DFT results

SnSi3 (P3m1), Sb substituting for Sn, 1 in 9 by PBE → substitutional energy 0.4 eV
palladium by SevenNet-l3i5 (machine-learned potential) → mean atomic volume 15 Å³ per atom [experiment: volume 14.75 Å³/atom (diffraction)]
Ba4Ti3SnO12 (R3m) by PBE → ΔH$_f$ -2.9 eV atom⁻¹
Si$_8$GeC$_3$ (Pm) by PBEsol (remark: doubtful) → density of states N(E) averaged over approximately E$_F$ ± 0.4 eV 0.177 states/eV per atom
Cd$_3$HgSTe$_3$ (P3m1) by LDA → computed E$_{gap}$ (HOMO-LUMO) 0.000 eV
potassium aluminium molybdate (P$\bar{3}$m1), (10$\bar{1}$0)-oriented surface, 4.9-Å-thick slab by PBE → computed E$_g$ (direct) 0.743 eV
ordered CuSe$_{0.5}$Te$_{0.5}$ (Pmm2), $\mathrm{Ga_{Cu}}$ defect (8-fold site), 1 out of 16 by MACE-MPA-0 (machine-learned potential) (remark: doubtful: it includes the strain energy of another functional's geometry) → substitutional energy -0.9 eV
WMo$_2$C$_3$ (P$\bar{6}$m2), (11$\bar{2}$0)-oriented surface, 7.2-Å-thick slab by PBE (remark: doubtful: it includes the strain energy of another functional's geometry) → surface formation energy 3.6 J/m2
Al5P2As3 (Imm2), (100) surface, 4.0 Å film by PBEsol → mean nearest-neighbour (NN) spacing 2.338 angstrom, slab thickness between the outermost nuclei 2.764 angstrom, min. internuclear distance 2.296 angstrom
zirconium(IV) selenide (P2$_1$/c), (100)-oriented surface, 19.2-Å-thick slab by HSE06 → computed E$_g$ (direct) 0.914 eV [experiment: bulk ZrSe2 (P-3m1): smallest direct gap 1.61 eV]
ordered WSe$_{1.5}$S$_{0.5}$ (Cm), 2D form, layer number N = 1 by PET-OMAD-S+D3(BJ) (machine-learned potential) → cleavage energy 0.9 J/m2
In$_3$PAs$_2$ (I$\bar{4}$m2), neutral $\mathrm{As_{i}}$ defect, 30-atom supercell at -1.5% (001) epitaxial strain by PBE (remark: doubtful: the moment doesn't fit the electron count, so bands are partly filled on this k-mesh) → total spin magnetic moment of the cell 0.750 μB, largest local spin magnetic moment μ$_{spin}$ 0.126 μB
Cs$_2$LiIrC$_6$N$_6$ (Fm$\bar{3}$m), $\mathrm{K_{Cs}}$ defect, 1 out of 4 by HSE06@PBE → computed largest energy gap near the Fermi level 6.296 eV, computed E$_{gap}$ (HOMO-LUMO) 6.296 eV
Si$_3$Ge$_2$Sn (Imm2) by PBE (remark: doubtful: the gap is so narrow that the bands may be inverted) → harmonic average of the effective mass of holes over crystal directions 0.126 m_e
zinc monoxide, (10$\bar{1}$0)-oriented surface, 5.6-Å-thick slab by PBEsol → surface formation energy 0.9 J/m2
TiCrN2 (P4/mmm) by LDA → magnetic moment 0.5 Bohr magnetons per atom